Benchmark for CaAlO(BO3) (Ccc2)

Volume
- calculated, HSE06: 12.98 Å³/atom
- calculated, HSEsol: 12.68 Å³/atom
- calculated, r2SCAN: 12.92 Å³/atom
- calculated, r2SCAN+rVV10: 12.8 Å³/atom
- lab: 12.89 Å³/atom (diffraction)